| Formula | Symmetry | System | Method | Result | observed |
|---|---|---|---|---|---|
| CrP | Pnma | - | DFT (r2SCAN) | volume 13.9 Å³/atom | volume 12.47 Å³/atom (diffraction) |
| Ca1 Cd3 O4(201) | Cmmm | - | DFT (r2SCAN) | surface energy 0.76 J/m2 | - |
| Hf1 La1 Pd6 | P4/mmm | - | DFT (r2SCAN) | net moment 0.00 μB/atom | - |
| Mg1 Si23(110) | Pm-3n | - | DFT (r2SCAN) | surface energy 1.16 J/m2 | - |
| Au1 Cs1 S3 Si1 | C2/m | - | r²SCAN+rVV10 | density 4.48 g/cm³; energy above competing phases -8 meV/atom; cohesive energy 4.01 eV/atom | - |
| Al3 Bi1 Cr4 Mg4 S16(110) | P2/m | - | DFT (r2SCAN) | surface energy 0.63 J/m2 | - |
| 24R-SiC | R3m | Ni incorporated on the Si sublattice | the study of a defect (r²SCAN, against HSE06's band edges) | defect's formation energy in mid-gap, under the growth that favours it 4.29 eV | - |
| Mn1 Pt2 Ti1(212) | P4/mmm | - | DFT (r2SCAN) | work function 4.29 eV | - |
| Ba1 Pd1 Tl3 | I4mm | - | DFT (r2SCAN) | density 9.80 g/cm³; energy above competing phases 8 meV/atom; cohesive energy 2.89 eV/atom; states at Fermi level 0.55 per eV per atom | - |
| Co1 Cu1 Ge2 Zr2 | Pmc21 | - | r²SCAN+rVV10 | net moment 0.00 μB/atom | - |
| B12 Cu5 Li1 O24 | I-4 | - | DFT (r2SCAN) | shear modulus 101 GPa; Young's modulus 255 GPa | - |
| Ag1 Al3 As2 Te2 | P-4m2 | - | HSE06+D3 | energy of formation -0.44 eV/atom | - |
| C1 O1 Zr2(10-14) | R-3m | - | DFT (r2SCAN) | work function 2.15 eV | - |
| Ir1 Mn1 Y1 | Imma | - | DFT (r2SCAN) | net moment 0.00 μB/atom | - |
| Ba2 Bi2 O5 | P21/c | - | HSE06+D3 | net moment 0.00 μB/atom | - |
| Hg3 Se4 Tl2(001) | C2/c | - | r²SCAN+rVV10 | surface energy 0.28 J/m2 | - |
| Ta4AlC3 | P63/mmc | neutral Al vacancy | DFT (r2SCAN) | change of the net moment by a vacancy 0.00 μB | - |
| Hg3 Mg8 S12 Zn1(11-1) | P1 | - | DFT (r2SCAN) | surface energy 0.55 J/m2 | - |
| Bi2 Li1 Ni1 | P-3m1 | - | DFT (r2SCAN) | energy of formation -0.20 eV/atom | - |
| Gd1 Te3 | Cmcm | - | optB86b-vdW | exfoliation energy 25.6 meV/Å² | - |
| ilmenite CdTiO3(10-17) | - | - | r²SCAN+rVV10 | surface energy 1.11 J/m2 | - |
| Y2Si2O7 | Fd-3m | - | DFT (r2SCAN) | volume 10.1 Å³/atom | Y2Si2O7 (C2/m): volume 12.91 Å³/atom (100 K, diffraction) |
| Li2ScIn2 | I4/mmm | - | DFT (r2SCAN) | elongation of the equilibrium shape 1; flatness of the equilibrium shape 1.705; share of the equilibrium shape on its main form of face 42 %; mean surface energy of the equilibrium shape 0.66 J/m²; formation energy of a 5 nm particle -0.301 eV per atom; sphericity of the equilibrium shape 0.87 | - |
| C1 F3 I1 | Cmce | - | a fit to the RPA's screening (on r²SCAN's bands) | inverse range of the screening 1.25 Å⁻¹ | - |
| Li2CdSnSe4 | Pna21 | (210) surface | r²SCAN+rVV10 | surface energy 0.38 J/m2 | - |
| B2 Cr1 Mo1 | I41md | - | DFT (r2SCAN) | net moment 0.00 μB/atom | - |
| Mo4 Ti1 | R-3m | - | DFT (r2SCAN) | energy of formation -0.14 eV/atom | - |
| rock-salt YTe | Fm-3m | - | r²SCAN+rVV10 | shear modulus 27 GPa; Young's modulus 71 GPa | - |
| Ba1 O2 Pb2 Te1 | P21/m | - | r²SCAN+rVV10 | net moment 0.00 μB/atom | - |
| Al2 Nb1 Ti3(11-20) | P-3m1 | - | DFT (r2SCAN) | adsorption energy of whole NH3 in r2SCAN -1.00 eV | - |
| L21 Ni2MnGa | - | - | DFT (r2SCAN) | volume 12.0 Å³/atom | - |
| Al3 Mn4 Ti2 | I4/mmm | - | DFT (r2SCAN) | volume 14.7 Å³/atom | - |